{"compound": "Rh", "space_group": "Fm-3m", "method": "TPSS", "cell volume per atom [Å³/atom]": 13.7, "expt.": "volume = 13.75 Å³/atom (diffraction)"}
{"compound": "GeBr₃", "space_group": "#148", "method": "CHGNet 0.3.0+D3(BJ) (machine-learned potential)", "remark": "doubtful: it relaxed to a cell whose proportions differ from the given one's by over 8%", "cell volume per atom [Å³/atom]": 33.3}
{"compound": "SnCuPd₂", "space_group": "#225", "method": "SevenNet-0 (machine-learned potential)", "cell volume per atom [Å³/atom]": 15.8}
{"compound": "Ga₂Fe₆N", "space_group": "#123", "system": "biaxially strained by +2.4% in the (001) plane", "method": "DFT-PBEsol", "electronic DOS in a window of about ±0.2 eV centered on the Fermi energy [states/eV per atom]": 0.821, "spin polarization near the Fermi level [%]": -39.18, "maximum atom-resolved spin moment [Bohr magnetons]": 2.173, "ΔE vs. the undeformed cell [meV/atom]": 8.111, "⟨σ∥⟩ (tension positive) [GPa]": 4.403}
{"compound": "Al₂InAs₃", "space_group": "#44", "method": "SevenNet-0+D3(BJ) (machine-learned potential)", "cell volume per atom [Å³/atom]": 24.5}
{"compound": "Sn₂Au₂Co", "space_group": "#156", "method": "OFR2", "remark": "doubtful: it relaxed to a cell whose proportions differ from the given one's by over 8%", "calculated E_gap [eV]": 0.00}
{"compound": "CoCa₃O", "space_group": "#221", "method": "r2SCAN+SOC", "electronic DOS in a window of about ±0.2 eV centered on the Fermi energy [states/eV per atom]": 0.470, "maximum atom-resolved spin moment [Bohr magnetons]": 1.843, "max. abs. orbital moment on a single atom [Bohr magnetons]": 0.077}
{"compound": "ilmenite NbLiO₃", "system": "+2.25% uniaxial strain parallel to [11̄00]", "method": "DFT-HSE06", "calculated minimum direct band gap [eV]": 5.525, "ΔE vs. the undeformed cell [meV/atom]": 2.397, "uniaxial stress (tension positive) [GPa]": 3.280, "expt.": "unstrained NbLiO3 (R3c): smallest direct gap = 3.8 eV (single crystal, optical absorption)"}